Computed values

formula; symmetry; system; expt.; functional; remark; result
GaAlP2; Cm; Cm order with 56% unlike pairs; -; MACE-MPA-0+D3(BJ) (machine-learned potential); -; relative energy vs. the Cm ordering with 44% heteroatomic pairs 0.160 meV atom⁻¹
Bi2 Ir1 Mn1 O6; P4mm, No. 99; -; -; MACE-MPA-0 (machine-learned potential); doubtful: it relaxed to a cell whose proportions differ from the given one's by over 8%; cell volume per atom 14.2 A^3/atom
rock-salt silver bromide; Fm-3m, No. 225; at 6 GPa; AgBr (Fm-3m) at ambient pressure: band gap = 2.68 eV (4.2 K, analysis of the indirect optical absorption edge); r²SCAN; -; calculated VBM–CBM gap 1.27 eV
B1 Sb2 Sc1; Cm, No. 8; -; -; LDA; -; N(E) within ~0.4 eV of E_F 0.291 states/eV per atom